DFT results

MgScAg2 (space group P4/mmm) by PET-MAD-S 1.6 (machine-learned potential) => V/N 19.3 A^3/atom
CrMoN2 (space group Pmm2) by PET-OMat-S (machine-learned potential) => V/N 9.2 A^3/atom
In3Al3P4As2 (space group Cm) by PBE => V/N 24.5 A^3/atom
ordered TiNiGe0.5Si0.5 (space group Pmn2_1) by SevenNet-l3i5 (machine-learned potential) => V/N 13.6 A^3/atom
Cd4TeSe3 (space group P-43m) by PBEsol => V/N 29.7 A^3/atom
Hf2ZrPtS8 (space group P-1) by LDA => V/N 19.9 A^3/atom
BiCl2F (space group P4/mmm) by PET-MAD-S 1.6 (machine-learned potential) => V/N 33.0 A^3/atom
Ag by PBEsol => V/N 16.6 A^3/atom [experiment: volume 16.87 Å³/atom (diffraction)]
La2IrAgSb2 (space group R3m) by MACE-MPA-0 (machine-learned potential) => V/N 27.9 A^3/atom
ordered Rb1.5K0.5HgO2 (space group Amm2) by MACE-MPA-0 (machine-learned potential) => V/N 25.0 A^3/atom
NbPSe (space group Immm) by PBEsol => V/N 17.0 A^3/atom [experiment: volume 17.15 Å³/atom (diffraction)]
Nb4FeSe8 (space group C2/m) by PBE+D3(BJ) => V/N 18.9 A^3/atom
Al2Ga3BN6 (space group P3m1) by PBEsol => V/N 10.0 A^3/atom
α-ZrSi (space group Pnma) by PBEsol => V/N 17.3 A^3/atom [experiment: volume 17.41 Å³/atom (diffraction)]
ordered Ca3Sn0.5Ge0.5O (space group P4/mmm) by SevenNet-0 (machine-learned potential) => V/N 22.0 A^3/atom
Li5Al4 (space group P-3m1) by SevenNet-0 (machine-learned potential) => V/N 16.1 A^3/atom
M'-YTaO4 by LDA => V/N 11.8 A^3/atom [experiment: volume 12.21 Å³/atom (diffraction)]
FeNi4 (space group C2/m) by EAM (force field) => V/N 10.6 A^3/atom
Si3As4 (space group P-43m) by RPBE => V/N 22.8 A^3/atom
Cd3Ag3In2 (space group Fmmm) by PBEsol => V/N 19.5 A^3/atom
YInAlGaO6 (space group R3) by r2SCAN => V/N 10.7 A^3/atom
InGa2N3 (space group Cmc2_1) by SevenNet-l3i5+D3(BJ) (machine-learned potential) => V/N 12.8 A^3/atom
orthorhombic NiGe (space group Pnma) by PET-OMat-S (machine-learned potential) => V/N 13.6 A^3/atom [experiment: volume 13.40 Å³/atom (diffraction)]
TiVSi4 (space group Amm2) by MACE-MPA-0 (machine-learned potential) => V/N 13.5 A^3/atom